Computed values

r2SCAN+U run on Na3Mn2Sb3O12 (space group R3) finished: V/N = 12 Å³/atom
r²SCAN run on tetragonal NiIrP (space group P4/nmm) finished: formation energy per atom = -0.4 eV/atom
r²SCAN run on LaMnO3 (space group Pm-3m) finished: bulk modulus B = 194 GPa [expt.: LaMnO3 (orthorhombic perovskite, Pnma): bulk modulus = 100 GPa (300 K, synchrotron powder XRD in diamond anvil cell)]
PBE run on tetragonal CsAlTe2 (space group I-4m2) finished: net magnetic moment μ = 0.0 μB/atom
HSE06 run on orthorhombic BaAg2PbS4 (space group I222) finished: V/N = 26 Å³/atom
HSE06 run on rhombohedral La6N5F3 (space group R-3m) finished: calculated Eg^dir = 1.38 eV
r2SCAN+rVV10 run on cubic ZrNiCuAl (space group F-43m) finished: net magnetic moment μ = 0.0 μB/atom
r²SCAN run on trigonal TlLu(SeO3)2 (space group P-3m1) finished: D_calc = 4.99 g/cm3, energy relative to competing phases = 50 meV atom⁻¹, cohesive energy of the solid = 4.47 eV/atom
r2SCAN+rVV10 run on Tl2Zr5Se8Br6 (space group P-3) finished: calculated band gap = 0.8 eV
r²SCAN run on orthorhombic Cr3AlB2 (space group Pmmm) finished: V/N = 10 Å³/atom
r2SCAN+rVV10 run on Lu3O3(BO3) (space group C2/m) finished: net magnetic moment μ = 0.0 μB/atom
r²SCAN run on orthorhombic CaMgScF7 (space group Imma) finished: formation energy per atom = -4.0 eV/atom
PBE run on orthorhombic Ta3WB3C (space group Cmcm) finished: V/N = 11 Å³/atom
r2SCAN+rVV10 run on tetragonal magnesium selenide (MgSe) (space group P42/mnm) finished: V/N = 27 Å³/atom
HSE06 run on monoclinic Ag3Fe2O5 (space group C2/m) finished: Heyd–Scuseria–Ernzerhof (HSE06) energy gap Eg = 1.07 eV
r²SCAN run on tetragonal LuMn2Ge2 (space group I4/mmm) finished: V/N = 17 Å³/atom
a learned potential, on a structure that the potential relaxed and DFT didn't run on rhombohedral La2Si3N6 (space group R32) finished: mean atomic volume of the structure optimised with a machine-learned potential and not with DFT = 13.15 Å³/atom, energy of formation ΔEf from a machine-learned interatomic potential at the geometry optimized with that potential rather than DFT = -1.117 eV/atom, MLP-predicted formation energy with respect to competing phases for a structure relaxed by the MLP only, without DFT = 363 meV atom⁻¹
r²SCAN run on tetragonal BaPd2GeP (space group P4/nmm) finished: D_calc = 6.96 g/cm3, cohesive energy of the solid = 4.25 eV/atom, total density of states (TDOS) at EF = 0.648 per eV per atom
r²SCAN run on orthorhombic CaAg4Si2 (space group Cmmm), non-spin-polarized finished: bulk modulus B = 87 GPa
r²SCAN run on MnB2S4 (space group I-4) finished: V/N = 16 Å³/atom
r2SCAN+rVV10 run on AcAsTe (space group Pnma) finished: V/N = 31 Å³/atom
PBEsol+DMFT at 600 K run on rhombohedral CrVO3 (space group R32), double counting: following, kelvin: 600 finished: magnetic-ion contribution to the states at the poorer edge of that gap = 78 %
r²SCAN run on tetragonal Pb2Hg4CdF10 (space group P4/mmm) finished: calculated band gap = 2.2 eV
r²SCAN run on orthorhombic AcNiSn2 (space group Cmcm) finished: net magnetic moment μ = 0.0 μB/atom
r2SCAN+rVV10 run on orthorhombic Na5BiS4 (space group Immm) finished: D_calc = 3.11 g/cm3, energy relative to competing phases = 59 meV atom⁻¹, cohesive energy of the solid = 3.12 eV/atom
r²SCAN run on hexagonal Hf2Re3Ir (space group P63/mmc) finished: net magnetic moment μ = 0.0 μB/atom
PBE run on YO (space group R-3m) finished: formation energy per atom = -2.9 eV/atom
r2SCAN+rVV10 run on Ba3InB9O18 (space group P63/m) finished: V/N = 12 Å³/atom
r²SCAN run on orthorhombic SrCu2GeSe4 (space group Ama2) finished: formation energy per atom = -0.8 eV/atom
HSE06 run on rhombohedral RbSiI3 (space group R3m) finished: calculated Eg^dir = 0.54 eV
r²SCAN run on cubic Nb3MoCo8Al4 (space group Pm-3m) finished: calculated band gap = 0.0 eV
PBE run on tetragonal Ce2Ta5O9 (space group P4/mmm) finished: net magnetic moment μ = 0.2 μB/atom